Q: What does DFT-PBEsol give for NbTaS₂F₄ (space group P4/mmm)?
A: The volume is 19 Å³/atom.

Task: estimate the DFT-PBE result for ZrHf₂CN₂ (space group I4/mmm) (-0.8% biaxial strain in the (001) plane).
Answer: volume 12 Å³/atom

Task: estimate the Tersoff (force field) result for GeSi₇ (space group Pm) (-2.4% uniaxial strain along [001]).
Answer: volume 20 Å³/atom

Q: What does MACE-MPA-0 (machine-learned potential) give for cubic perovskite HfCaO₃?
A: The volume is 14 Å³/atom.

Q: What does DFT-PBEsol give for B1 CaO?
A: The volume is 14 Å³/atom.
Experiment gives it a volume of 13.95 Å³/atom (298 K, diffraction).

Task: estimate the PET-OMAD-S (machine-learned potential) result for AlGaO₃ (space group R3̄) (R-3 order with 25% unlike pairs).
Answer: volume 9 Å³/atom

Task: estimate the GFN1-xTB (tight binding) result for Ga₅As₄Sb (space group Cm) (+3% uniaxial strain along [010]).
Answer: volume 25 Å³/atom

Task: estimate the PET-MAD-S 1.6 (machine-learned potential) result for Hf4AlN3 (space group P63/mmc) (+0.5% biaxial strain in the (0001) plane).
Answer: volume 14 Å³/atom